Calculated properties

Formula	Symmetry	Case	Method	Remark	Formation energy [eV]	experimental value
MgPbZr$_{2}$S$_{6}$	Pm	neutral Zr vacancy, supercell size: 30 atoms, reference: pure elements	PBE	doubtful: it includes the strain energy of another functional's geometry	4.71	-
ordered Zr$_{0.5}$Ti$_{0.5}$O$_{2}$	Pnc2	neutral Zr-on-Ti antisite defect, supercell size: 24 atoms, reference: pure elements	PBEsol	doubtful	-0.91	-
K2CaC2O6	C2/m	neutral O vacancy, 33-atom cell, from the pure elements	LDA	doubtful: it includes the strain energy of another functional's geometry	5.49	-
CoNiSi$_{4}$	P4/mmm	neutral Si-on-Ni antisite defect, supercell size: 24 atoms, reference: pure elements	RPBE	doubtful: it includes the strain energy of another functional's geometry	3.27	-
W3MoSi8	P2/m	neutral Si vacancy (site 3 of 4), 24-atom cell, from the pure elements	PET-OMat-S (machine-learned potential)	-	2.31	-
NbMo	Cmmm	neutral Nb vacancy, 32-atom supercell, Mo-rich conditions	MACE-MPA-0 (machine-learned potential)	-	3.14	-
TiSi2O6	C2	neutral O vacancy (site 3 of 3), 36-atom cell, from the pure elements	SevenNet-l3i5+D3(BJ) (machine-learned potential)	-	5.63	-
ScInGa$_{2}$O$_{6}$	P3m1	neutral O vacancy (next to 4 Ga), supercell size: 30 atoms, reference: pure elements	rSCAN	doubtful: it includes the strain energy of another functional's geometry	5.20	-
Ga4AlP3As2	Cm	neutral P-on-As antisite, 30-atom cell, from the pure elements	SevenNet-l3i5 (machine-learned potential)	-	-0.14	-
BaC$_{2}$N$_{2}$S$_{2}$	C2/c	neutral C vacancy, supercell size: 28 atoms, reference: pure elements	LDA	doubtful: it includes the strain energy of another functional's geometry	1.60	-
palladium diselenide	Pbca	neutral Se-on-Pd antisite defect, 24-atom supercell, Se-rich conditions	MACE-MPA-0 (machine-learned potential)	doubtful: it includes the strain energy of another functional's geometry	1.63	-
face-centered cubic palladium	-	neutral vacancy, supercell size: 27 atoms, reference: pure elements	PBE	-	1.29	Pd (Fm-3m): vacancy formation energy 1.85 eV (by positron annihilation)
Al2CO	P-6m2	neutral C vacancy, 32-atom cell, from the pure elements	WC	doubtful: it includes the strain energy of another functional's geometry	4.29	-
zinc blende indium phosphide	F-43m	neutral P vacancy, 32-atom supercell, In-rich conditions	MACE-MPA-0 (machine-learned potential)	-	1.44	-
PdZnAl$_{6}$	Pmmm	neutral Pd-on-Al antisite defect (site 3 of 3), supercell size: 32 atoms, reference: pure elements	PBEsol	-	-1.17	-
wurtzite aluminum phosphide	P6$_{3}$mc	neutral Al vacancy, 36-atom supercell, Al-rich conditions	PBEsol	-	5.11	-